Simulation summary

At the r2SCAN+rVV10 level, CuGe8Se8 (R3m) shows a formation energy from the elements of -0.13 eV per atom.
Experiment gives PbO2 (P42/mnm) a volume of 13.88 Å³/atom (diffraction). According to r2SCAN, PbO2 (Pnnm) has a mean atomic volume of 14.1 Å³/atom.
At the HSE06 level, YTlCl6 (P21/c) shows a calculated direct gap Eg^dir of 2.60 eV and a calculated band gap including spin-orbit coupling of 2.59 eV.
According to r2SCAN, RbGdO2 (R-3m) has a shear modulus of elasticity of 48 GPa and a Young modulus of 120 GPa.